With r²SCAN, we obtain for an YSn2(1 3 0) slab (space group Cmcm) a γ_surf of 0.89 J m⁻².

Calculations on LiPN2 (space group I-42d) with Boltzmann equation in r2SCAN yield a wave-like tunneling fraction of the lattice thermal conductivity at 300 K from the Boltzmann transport equation with r2SCAN of 0.94 %, an anisotropy factor κ_lat(max)/κ_lat(min) at T = 300 K from the BTE with the r2SCAN meta-GGA of 1.11, a r2SCAN BTE phonon thermal conductivity κph in the direction of poorest heat conduction at 300 K of 42.33 W m⁻¹ K⁻¹, a ⟨Γ/ω⟩ (phonon BTE, r2SCAN, 300 K) of 0.51 % and an isotropic average of the lattice thermal conductivity at 300 K at the r2SCAN level of 43.8 W m⁻¹ K⁻¹.

With r²SCAN, we obtain for BaZnB2O5 (space group C2) an enthalpy of formation of -2.61 eV per atom.

Calculations on an Y5Te8(1 0 0) slab (space group C2/m) with r2SCAN+rVV10 yield a γ_surf of 0.55 J m⁻².

Calculations on a Li6Mg(14-50) slab (space group R-3) with r²SCAN (remark: perhaps lowered by a distortion) yield a γ_surf of 0.53 J m⁻².

With r²SCAN, we obtain for Sc2OSe2 (space group C2/m) a mean atomic volume of 20.3 Å3/atom.

Calculations on Bi2MgO6 (magnesium bismuthate) (space group P42/mnm) with r²SCAN yield a total magnetic moment per atom of 0.00 μ_B/atom.

Calculations on Mg2Al2S5 (space group P-3m1) with HSE06+D3 yield an average lattice thermal conductivity without isotope scattering at 300 K from the Boltzmann transport equation using HSE06 of 12.10 W m⁻¹ K⁻¹.

Calculations on a Zr6Co2N(1 0 0) slab (space group C2/m) with r²SCAN yield a workfunction of 3.83 eV.

With r2SCAN+U+rVV10, we obtain for MoO(PO4) (space group P4/n) (remark: without LO-TO splitting) a highest-frequency Γ mode without LO–TO splitting of 1143 cm-1.

Calculations on Ca3GeO (space group Pnma) with HSE yield a calculated direct gap Eg^dir of 0.68 eV and a calculated band gap with SOC of 0.63 eV. In the lab, Ca3GeO (Imma) shows a band gap of 0.8 eV (powder, diffuse reflectance).

Calculations on tetragonal barium yttrium tantalate with r2SCAN0 yield a total magnetic moment per atom of 0.00 μ_B/atom.

Calculations on Ba2SrY2Cu2PtO10 (space group C2/m) with Boltzmann equation in r2SCAN+U (remark: without scattering by spins) yield a ratio of κph along the most conductive direction to that along the least conductive (300 K, Boltzmann equation, r²SCAN+U) of 1.45, a lowest directional κL at 300 K (r2SCAN+U, phonon BTE) of 2.96 W m⁻¹ K⁻¹, a κl,avg (300 K, phonon BTE, r2SCAN+U) of 3.81 W m⁻¹ K⁻¹ and an orientationally averaged lattice contribution to the thermal conductivity for a crystallite size of 20 nm at 300 K (DFT+U, r2SCAN functional) of 2.04 W m⁻¹ K⁻¹.

With HSE, we obtain for chalcopyrite zinc germanium phosphide a κL along the highest-κL direction (BTE, HSE06, 300 K) of 42.09 W m⁻¹ K⁻¹.

With r²SCAN, we obtain for Ca3Rh2Bi3 (space group Cmcm) an enthalpy of formation of -0.71 eV per atom.

With r²SCAN, we obtain for SrGeO3 (space group P-1) a B0 of 67 GPa. In experiments on SrGeO3 (Pm-3m), the bulk modulus is 194 GPa (powder X-ray diffraction in a diamond anvil cell).

Calculations on FeRh6B3 (space group Cm) with r²SCAN yield a modulus of rigidity (G) of 66 GPa and a tensile modulus of 182 GPa.

Calculations on Sc2HfN2 (space group Immm) with the Boltzmann equation for a metal (r2SCAN, scaled by Ziman's formula, with PBEsol's spin-orbit correction) yield a ρph(77 K) from Ziman's resistivity formula of 2.53 μΩ cm.

With HSE06 with independent particles, we obtain for Tl2MoF5 (space group C2/c) an Abbe number from the HSE06 band structure of 27.1, a HSE06 high-frequency dielectric constant in the independent-particle approximation of 3.17 and a linear absorption coefficient at a wavelength of 193 nm from HSE06 hybrid-functional bands of 65.79 per μm.

Calculations on MgGaON (space group Pca21) with HSE yield a calculated direct gap Eg^dir of 3.44 eV, a crystal density of 4.39 g/cm³ and an energy above the convex hull of competing phases of 121 meV/atom.

With Ziman's formula (on r2SCAN's electron-phonon coupling, with PBEsol's spin-orbit correction), we obtain for Ca2ScPt7As3 (space group I-4m2) a phonon-limited (1/ρ)(dρ/dT) at T = 300 K of 0.351 % per K.

With HSE, we obtain for KNaEuNbO5 (space group P4/nmm) a cutoff MFP giving half of the total lattice thermal conductivity at 300 K by the BTE with the HSE06 hybrid functional of 25.9 nm and a fractional four-phonon scattering rate Γ4/Γ_tot of heat-carrying phonons at 300 K from the HSE06 Boltzmann transport equation (BTE) of 11.6 %.

With r2SCAN, with independent particles, we obtain for Ca (space group Im-3m) an imaginary part of the film's refractive index at 365 nm of 0.88 and a real part of the film's complex refractive index at 365 nm of 0.67.

With r²SCAN, we obtain for KCuHfSe3 (space group Cmcm) a mean atomic volume of 24.0 Å3/atom.

Calculations on Ta8W (space group I4/mmm) with Ziman's formula (on r2SCAN's electron-phonon coupling, with PBEsol's spin-orbit correction) yield a phonon-limited TCR at 300 K (r2SCAN, including any SOC correction) of 0.351 % per K.

With r²SCAN, we obtain for Rh3SnB (space group Pm-3m) a total magnetic moment per atom of 0.00 μ_B/atom.

Calculations on Fe4AlSi3 (space group P4/mmm) with r²SCAN yield a polarised reflectance contrast ΔR at 633 nm of 0 points.

Calculations on Ti2VO4 (space group P4122) with r2SCAN+U yield a total magnetic moment per atom of 0.00 μ_B/atom.

With r²SCAN, we obtain for NiCu7 (space group Fm-3m) an enthalpy of formation of 0.01 eV per atom.

With strained cells' levels (r2SCAN, without spin-orbit coupling), we obtain for 1T-germanium disulfide (space group P-3m1) an electron DP constant of 2.7 eV.

With r2SCAN+DMFT at 600 K with a fixed double counting, paramagnetic, from the conductivity under 0.5 eV, we obtain for MnCoAl2 (space group I4/mmm) (double counting: fixed, bands: r2scan, kelvin: 600, wavelength: 5000) a DMFT plasma frequency from the optical conductivity below 0.5 eV of 3.93 eV.

With r2SCAN+U, we obtain for Ni2Ge3O8 (space group C2/m) a modulus of rigidity (G) of 80 GPa and a tensile modulus of 207 GPa.